First-principles data

According to SevenNet-0 (machine-learned potential), ordered Sn<sub>0.5</sub>Ge<sub>0.5</sub> in No. 194 has a formation energy from the elements of 0.1 eV per atom. At the DFT-PBE level, VTaO<sub>4</sub> in No. 115 shows a formation energy from the elements of -2.4 eV per atom. At the SevenNet-0 (machine-learned potential) level, Mg3SSeTe in P3m1 shows a formation energy from the elements of -1.2 eV per atom. According to DFT-PBEsol, Mn<sub>2</sub>Co<sub>5</sub>Pt<sub>3</sub> in No. 156 (remark: doubtful) has a formation energy from the elements of 0.1 eV per atom. At the r²SCAN+rVV10 level, Sc<sub>3</sub>GaAlN<sub>5</sub> in No. 160 shows a formation energy from the elements of -1.7 eV per atom. At the DFT (LDA) level, GeSi<sub>5</sub> in No. 36 shows a formation energy from the elements of 0.1 eV per atom. At the DFT (LDA) level, ordered Mo<sub>3</sub>Ga<sub>0.5</sub>Al<sub>0.5</sub> in No. 200 (remark: doubtful: it includes the strain energy of another functional's geometry) shows a formation energy from the elements of -0.2 eV per atom. At the DFT (LDA) level, Cu<sub>4</sub>GaTaO<sub>8</sub> in No. 119 (remark: doubtful: it includes the strain energy of another functional's geometry) shows a formation energy from the elements of -1.4 eV per atom. At the DFT-r2SCAN level, ReSSe in No. 186 (remark: doubtful: it includes the strain energy of another functional's geometry) shows a formation energy from the elements of -0.2 eV per atom. At the WC level, Ti3AlN in Pm-3m shows a formation energy from the elements of -1.0 eV per atom. At the DFT-r2SCAN level, TaRuRhCo in Pmmm (remark: doubtful: it includes the strain energy of another functional's geometry) shows a formation energy from the elements of -0.3 eV per atom. At the SevenNet-0 (machine-learned potential) level, TiMoCu<sub>2</sub> in No. 99 (remark: doubtful: it relaxed to a cell whose proportions differ from the given one's by over 8%) shows a formation energy from the elements of -0.1 eV per atom. At the rSCAN level, ZrMo<sub>3</sub>Fe<sub>3</sub>Sn<sub>6</sub> in No. 35 (remark: doubtful: it includes the strain energy of another functional's geometry) shows a formation energy from the elements of 0.0 eV per atom. At the vdW-DF-cx level, Lu<sub>2</sub>CH<sub>2</sub> in No. 119 shows a formation energy from the elements of -0.2 eV per atom. At the BLYP level, TiMn<sub>2</sub> in No. 194 (remark: doubtful: it includes the strain energy of another functional's geometry) shows a formation energy from the elements of -0.3 eV per atom. When it is measured, the formation enthalpy is -87 kJ/mol, or -0.3 eV per atom (give or take 0.023, at 298 K, by drop calorimetry). At the revPBE level, Sc<sub>3</sub>BiO<sub>6</sub> in No. 146 (remark: doubtful: it includes the strain energy of another functional's geometry) shows a formation energy from the elements of -2.7 eV per atom.